Computed values

HgZn2S3 (space group P3m1) by PBEsol -> bulk modulus B 70 GPa
AlB2-type B2Sc by PBE -> density of states within about 0.2 eV of the Fermi energy 0.303 states/eV per atom, ⟨v_F⟩ 6.043 10⁵ m/s
trigonal N2SiZn (space group #156), at 3 GPa by SCAN -> directionally averaged hole effective mass (harmonic mean) 0.741 m₀
zinc-blende TeZn, +3% uniaxial strain along [111] by vdW-DF-C09 -> directionally averaged hole effective mass (harmonic mean) 0.181 m₀, E_strain 5.802 meV atom⁻¹, σ (uniaxial, tension positive) 2.179 GPa; vs measured: unstrained TeZn (F-43m): hole mass = 0.6 m_e (300 K)
BaSr2Al3Si3H3 (space group R3) by optB88-vdW (remark: doubtful: it includes the strain energy of another functional's geometry) -> mixing enthalpy with respect to P3m1 SrAlSiH and P3m1 BaAlSiH 4.376 meV atom⁻¹
ScRh3 (space group Pm-3m) by r2SCAN+rVV10 -> density of states within about 0.4 eV of the Fermi energy 0.844 states/eV per atom
cubic SrPb3F8 (strontium lead fluoride) (space group #221) by PBEsol -> volume per atom 16.8 Å³ per atom
cadmoselite (CdSe) by PET-OMAD-S (machine-learned potential) -> volume per atom 28.2 Å³ per atom; vs measured: volume = 28.05 Å³/atom (diffraction)
tetragonal TiNbRu2 intermetallic (space group #123) by r2SCAN -> ΔE_f -0.56 eV per atom
2H-CSi (space group #186), +1% biaxial strain in the (0001) plane by PBEsol+D3(BJ) -> calculated E_g^dir 3.714 eV; vs measured: unstrained CSi (cubic, F-43m): smallest direct gap = 6.0 eV (300 K)
zinc-blende CdTe, at 1 GPa by PBE0 -> calculated E_g^dir 2.174 eV; vs measured: CdTe (F-43m) at ambient pressure: band gap = 1.5 eV (bulk)
tetragonal TaWSi4 (tantalum tungsten silicide) (space group #123) by PBEsol -> density of states within about 0.2 eV of the Fermi energy 0.212 states/eV per atom, ħω_p (directional average) 3.858 eV, in-plane Drude plasma frequency 4.453 eV, orientation-averaged ρλ product 22.52 10⁻¹⁶ Ω m², ab-plane ρ × λ 17.06 10⁻¹⁶ Ω m², (ρλ)_c 62.61 10⁻¹⁶ Ω m²
trigonal CaZn2As2 (calcium zinc arsenide) (space group #164) by PBE -> electron effective mass 0.20 m₀
KBrO3 (space group R3m) by PBE -> volume per atom 18.7 Å³ per atom; vs measured: volume = 16.95 Å³/atom (diffraction)
trigonal CuIr intermetallic (space group #164), on the lattice of RuIr by r2SCAN -> calculated band-gap energy 0.00 eV
trigonal CaMg2Sb2 (calcium magnesium antimonide) (space group #164) by PBEsol -> volume per atom 27.9 Å³ per atom; vs measured: volume = 28.51 Å³/atom (diffraction)
cubic CNb, at 6 GPa by PBEsol -> EPC constant λ 0.759, electronic mean free path ℓ at 300 K 4.495 nm; vs measured: CNb (Fm-3m) at ambient pressure: electron–phonon coupling constant = 0.72
Lu (space group P63/mmc), +2% uniaxial strain along [0001], other dimensions held by PBEsol -> lowest optical phonon frequency at Γ (imaginary shown as negative) 69.21 cm^-1, e-ph resistivity at 300 K (I ∥ ab) 58.59 μΩ cm, phonon contribution to the c-axis resistivity at 300 K 28.41 μΩ cm, EPC constant λ 0.600, electronic mean free path ℓ at 300 K 2.445 nm; vs measured: unstrained Lu (P63/mmc): resistivity = 76.6 μΩ cm (in the basal plane, 295 K, handbook value), resistivity = 34 μΩ cm (single crystal, along c, at normal temperature), electron–phonon coupling constant = 0.31
Nb2WCN2 (space group P-6m2) by PBEsol -> room-temperature resistivity 36.0 μΩ cm
orthorhombic CuI (copper iodide) (space group #63) by revPBE -> ΔE_f -0.04 eV per atom; vs measured: CuI (marshite, F-43m): formation enthalpy = -67.8 kJ/mol (298 K)
tetragonal NbRu2Al intermetallic (space group #123) by WC -> density of states within about 0.2 eV of the Fermi energy 0.315 states/eV per atom, ⟨v_F⟩ 4.382 10⁵ m/s
cubic HfPtSi (hafnium platinum silicide) (space group #216), +1.2% biaxial strain in the (001) plane by PBEsol -> calculated band-gap energy 1.18 eV
hexagonal MoNbAlC (molybdenum niobium aluminum carbide) (space group #187) by PBEsol -> density of states within about 0.2 eV of the Fermi energy 0.420 states/eV per atom, G_Hill 127.4 GPa, E_VRH 313.7 GPa, single-crystal elastic constant C11 349.6 GPa, single-crystal elastic constant C12 86.22 GPa, single-crystal elastic constant C13 139.7 GPa
defect chalcopyrite Al2HgS4 by PBEsol (remark: without LO-TO splitting) -> ω_max(Γ) 450 cm^-1